Benchmark for HfSnS3 (Pnma)

Density
- measured: 5.578 g/cm³ (orthorhombic, calculated from X-ray cell)
- calculated, HSE06+D3: 5.82 g/cm³
- calculated, r2SCAN+rVV10: 5.52 g/cm³
- calculated, PBEsol: 5.707 g/cm³
- calculated, PBE: 5.15 g/cm³
- calculated, HSE06: 5.17 g/cm³
- calculated, r2SCAN: 5.29 g/cm³
- calculated, LDA: 5.939 g/cm³

Volume
- measured: 23.42 Å³/atom (diffraction)
- calculated, PBEsol: 22.89 Å³/atom
- calculated, r2SCAN+rVV10: 23.68 Å³/atom
- calculated, r2SCAN: 24.71 Å³/atom
- calculated, SevenNet-l3i5 (machine-learned potential): 25.17 Å³/atom
- calculated, HSE06: 25.26 Å³/atom
- calculated, PET-OMAD-S (machine-learned potential): 22.89 Å³/atom
- calculated, MACE-MPA-0 (machine-learned potential): 24.72 Å³/atom
- calculated, PET-MAD-S 1.6 (machine-learned potential): 24.8 Å³/atom
- calculated, LDA: 22 Å³/atom
- calculated, PBE: 25.37 Å³/atom
- calculated, HSE06+D3: 22.43 Å³/atom